First-principles data

We ran r2SCAN on Sc4Mn5RuSn2 (C2/m) and found that its theoretical band gap is 0.00 eV. We ran r²SCAN+rVV10 on AlPS3Se (P1) and found that its formation energy is -0.68 eV per atom. When ZnMoO4 (P2/c) (-4.5% biaxial strain in the (100) plane, other dimensions held) is calculated with TASK, the theoretical minimum direct energy gap is 2.936 eV. In experiments on unstrained ZnMoO4 (P2/c), the band gap is 3.17 eV (powder, diffuse reflectance). We ran r2SCAN on CaNi3B (P4mm) (using the CaPt3B cell parameters) (remark: doubtful: a control may not isolate what it is meant to, or may not be quite as described) and found that its lowest q = 0 optical phonon frequency ν_opt (minus sign if imaginary) is 102.9 cm-1. When B3 MgTe (under biaxial strain of +0.8% in the (001) plane) is calculated with PBEsol (remark: without LO-TO splitting), the top zone-centre optical mode is 238 cm-1. As measured, unstrained MgTe (phase not stated) has a zone-centre TO phonon of 235 cm⁻¹ (300 K, Raman spectroscopy). We ran r2SCAN on Ta2WN3 (Cm) and found that its mean atomic volume is 10.6 Å^3/atom. We ran BEEF-vdW on BaAu2SnO2Se2 (C2) and found that its average electron effective mass is 0.52 m_0. When In2AlP2Sb (P3m1) is calculated with SCAN+rVV10, the N(E) within ~0.2 eV of EF is 0.030 states/eV per atom. When VCo3Ga4 (P4/mmm) is calculated with MACE-MPA-0 (machine-learned potential), the stiffness matrix element C44 is 102.1 GPa, the Voigt-Reuss-Hill Poisson ratio ν_VRH is 0.305, the aggregate compressional wave velocity VP is 5.503 km/s, the transverse sound velocity vt of the polycrystalline aggregate is 2.913 km/s and the elastic Debye temperature θD is 417.1 K. When Tl2CdZnF6 (P4/mmm) (under biaxial strain of -1.2% in the (001) plane) is calculated with r2SCAN, the average high-frequency dielectric constant is 3.165, the n∞ (orientational average) is 1.779 and the extraordinary minus ordinary refractive index is -0.003. We ran rVV10 on ε-TaN (P-62m) and found that its N(E) within ~0.2 eV of EF is 0.095 states/eV per atom. When NaMoTl2F6 (Fm-3m) (under biaxial strain of -1% in the (111) plane) is calculated with PBEsol (remark: without LO-TO splitting), the top zone-centre optical mode is 529 cm-1. We ran OFR2 on GaSnSb (P-3m1) ([1-100] axis strained uniaxially by -3%) and found that its mean atomic volume is 30.2 Å^3/atom. When Ca6InGaO2 (Fm-3m) is calculated with HSE06, the mean atomic volume is 22.6 Å^3/atom. We ran PBEsol on BaRu2GeAs (I4mm) and found that its N(E) within ~0.2 eV of EF is 0.441 states/eV per atom, its GH is 51.85 GPa, its E_VRH is 127.4 GPa, its stiffness matrix element C11 is 178.6 GPa, its stiffness matrix element C12 is 77.15 GPa and its stiffness matrix element C13 is 49.00 GPa. We ran HSE06 on YGa (Cmcm) (using the YSi cell parameters) and found that its theoretical band gap is 0.00 eV.